We ran vdW-DF2 on yttrium platinum bismuthide (YPtBi) (space group F-43m) (remark: without LO-TO splitting) and found that its maximum zone-center phonon frequency (no LO-TO splitting) is 136 cm⁻¹.

When FeCo2Pt (space group Pmm2) (uniaxial strain ∥ [010]: +2.4%, transverse dimensions constant) is calculated with AM05, the magnetic moment is 1.6 μ_B/atom.

We ran PBEsol0 on triclinic nickel metavanadate and found that its calculated electronic band gap is 3.5 eV.

When MnNiGeO4 (space group Imma) is calculated with PBE+U, the unit-cell parameter a is 6.055 Å, the unit-cell edge length b is 11.97 Å and the c is 8.619 Å.

When RbInSe (space group Cmcm) is calculated with PBE, the volume per atom is 34 Å^3/atom.

When a sheet of Hg2MoO4 is calculated with HSE06@PBE, the calculated electronic band gap is 3.5 eV.

When ordered Ta0.5Nb0.5N (space group P-6) is calculated with PET-OMAD-S (machine-learned potential), the bulk modulus B is 280 GPa.

We ran r²SCAN on CdMnSb2 (space group P4/nmm) and found that its maximum local spin moment is 3.812 μ_B.

When MoMnO4 (space group Cmmm) is calculated with SevenNet-0 (machine-learned potential) (remark: doubtful: it relaxed to a cell whose proportions differ from the given one's by over 8%), the volume per atom is 12 Å^3/atom. When MoMnO4 (C2/m) is measured, the volume is 14.23 Å³/atom (diffraction).

We ran PBE on TiSi (space group Cmmm) (-1% uniaxial strain along [001]) and found that its density of electronic states g(E) within roughly 0.2 eV on either side of the Fermi level is 0.577 states/eV per atom and its average v_F is 4.647 10⁵ m/s.

We ran PET-OMat-S (machine-learned potential) on Mg3Zn3S5Se (space group P3m1) and found that its formation energy is -1.1 eV per atom.

When Pb2ZrTiO6 (space group I4/m) (+1.5% biaxial strain in the (001) plane) is calculated with LDA (remark: doubtful: the result may have an error that comes from the set-up or the analysis), the effective mass of electrons is 0.76 m_0.